DFT results

When Cd2 S3 Se1 Zn2 in P1, no. 1 is calculated with HSE06 hybrid DFT, the computed bandgap is 2.19 eV. We ran HSE06 hybrid DFT on La1 Ni4 Pd1 in Cmmm, no. 65 and found that its computed bandgap is 0.00 eV. We ran HSE06 hybrid DFT on HfNb3Ta4Ge4 in Amm2 and found that its computed bandgap is 0.00 eV. We ran RS-DDH on Cd1 Hg1 S3 Se1 Zn2 in Pm, no. 6 (+2.4% (001) biaxial strain) and found that its computed bandgap is 1.58 eV. Experiment gives TlGaS2 (monoclinic layered, C2/c) a band gap of 2.46 eV (300 K). When thallium thiogallate in I4/mcm, no. 140 is calculated with LAK, the computed bandgap is 0.00 eV. Experiment gives unstrained MgSiO3 (enstatite, Pbca) a band gap of 8.8 eV (300 K, normal-incidence specular reflectance). We ran SCAN0 on high-pressure clinoenstatite (MgSiO3) in C2/c (-1.5% biaxial strain in the (001) plane) and found that its computed bandgap is 7.87 eV. We ran BEEF-vdW on Ba2 Ir1 in P63mc, no. 186 and found that its computed bandgap is 0.00 eV. When In2 Rh2 Sn1 in P-3m1, no. 164 (+3% (0001) biaxial strain) is calculated with mBEEF, the computed bandgap is 0.00 eV. When Mn1 Na1 Sb1 in P4/nmm, no. 129 (uniaxially strained by -1.5% along [100], zero transverse strain) is calculated with DFT-LDA, the computed bandgap is 0.71 eV. As measured, CaF2 (Fm-3m) has a band gap of 12.0 eV (approximate value). When CaF2 in P42/mnm is calculated with r2SCAN meta-GGA, the computed bandgap is 7.60 eV. We ran PBEsol+DMFT on Co1 Ge1 Mn2 in F-43m, no. 216 (under uniaxial strain of +0.75% in the [001] direction) and found that its computed bandgap is 0.00 eV. When Ru1 W2 in P4/mmm, no. 123 (in the unit cell of Ta2Ru) is calculated with WC, the computed bandgap is 0.00 eV. We ran GW (G0W0@r2SCAN) on NaLiSnF6 in P312 (on the lattice of NaLiTiF6) and found that its computed bandgap is 10.04 eV. When In1 S3 Si1 in P-31m, no. 162 (+1% (0001) biaxial strain) is calculated with r2SCAN+D4, the computed bandgap is 1.55 eV. We ran HSE06 hybrid DFT on Al2 As3 B1 in Imm2, no. 44 (+1% biaxial strain parallel to (100), zero out-of-plane strain) and found that its computed bandgap is 1.44 eV. We ran DFT-LDA on ordered Zr2Si0.5Ge0.5 in I422, no. 97 and found that its computed bandgap is 0.00 eV.